Computed values

When ordered Sn0.5Ge0.5O2 in P21/c is calculated with DFT (PBE), the a is 4.966 Å, the unit-cell parameter b is 4.970 Å, the lattice parameter c is 4.991 Å, the density ρ is 6.896 g/cm³, the mean nearest-neighbour (NN) spacing is 1.942 Å and the conventional unit-cell parameter β is 93.43 deg.

We ran MACE-MPA-0 (machine-learned potential) on Na2LaLuO4 in I-4m2 and found that its aggregate shear-wave velocity VS is 2.772 km/s and its θD from the mean sound velocity is 375.1 K.

We ran r²SCAN+rVV10 on a sheet of beta-GaS in P63/mmc (2 layers) and found that its effective mass of electrons is 0.54 m_0.

When Bi substituting for Ge (next to 1 Si and 3 Sn) in SnSi2Ge3 in P3m1 (1 in 12) is calculated with PET-OMat-S (machine-learned potential), the energy of substitution is 1.19 eV.

We ran HSE06@PBE on a two-dimensional structure of ordered InSe0.5S0.5 in Cm (1 layer) (remark: doubtful) and found that its E_vac − E_CBM is 4.09 eV.

When a neutral Te-on-Se antisite defect (TeSe) in a sheet of BiSbSeTe2 (35-atom cell) is calculated with DFT (PBEsol) (remark: doubtful), the IP is 4.31 eV.

When a neutral Ge-site vacancy (VGe) in zinc-blende Si0.5Ge0.5 (32-atom cell, Si-rich) is calculated with SevenNet-l3i5 (machine-learned potential), the formation energy E_f is 2.25 eV.

We ran r2SCAN meta-GGA on Mo2ZrTi2N5 in C2/m and found that its mean interatomic distance between molybdenum and its 6 nearest neighbouring atoms is 2.194 Å.

We ran DFT (PBE) on a Cl atom occupying a S lattice site (ClS) (next to 3 Nb) in NbMoS4 in P-6m2 (1 in 16) and found that its density of states within about 0.4 eV of the Fermi energy is 0.280 states/eV per atom.

We ran DFT (PBEsol) on a Hg atom occupying a Ga lattice site (HgGa) (next to 6 Ga, 2 Hf and 4 Ti) in ordered Hf0.5Ti0.5Ga2 in I-4m2 (1 in 16) and found that its a is 3.980 Å, its lattice parameter c is 24.66 Å, its average distance from the impurity site to the 12 nearest atoms is 2.857 Å and its volume change per atom is 1.491 %.

When the (010) face of ordered ZnS0.75Se0.25 in Cm (5.9 Å film) is calculated with DFT (PBE), the mean nearest-neighbour (NN) spacing is 2.316 Å, the film thickness measured between the outermost atomic centers is 4.358 Å and the closest atom–atom distance is 2.272 Å.

When the (11-20) face of ordered PbS0.5Se0.5 in R-3m (6.4 Å film) is calculated with revPBE, the calculated bandgap energy is 0.00 eV. In experiments on bulk PbS0.5Se0.5 (alloy, Fm-3m), the band gap is 0.33 eV (300 K).